First-principles data

SrCaTi2O6 (#65), +1% (001) biaxial strain by PBE => mean atomic volume 12.1 Å³ per atom
Pd5InAs (#123), -1% (001) biaxial strain by MACE-MPA-0 (machine-learned potential) => mean atomic volume 16.5 Å³ per atom
TiMo2Ni9 (#160), uniaxial strain ε = +0.5% along [0001] by EAM (force field) => mean atomic volume 12.0 Å³ per atom
ZrSnC2 (#115) by MACE-MPA-0 (machine-learned potential) => mean atomic volume 16.3 Å³ per atom
Pb2SnNbO6 (P4/mmm) by PBEsol => mean atomic volume 13.5 Å³ per atom
La2CoO4 (#139), +2.4% (001) biaxial strain by SevenNet-l3i5 (machine-learned potential) => mean atomic volume 14.2 Å³ per atom; vs observed: unstrained La2CoO4 (Cmce): volume = 13.50 Å³/atom (diffraction)
CuW (#123) by PBEsol => mean atomic volume 13.6 Å³ per atom
YScN2 (#8) by PBE => mean atomic volume 13.2 Å³ per atom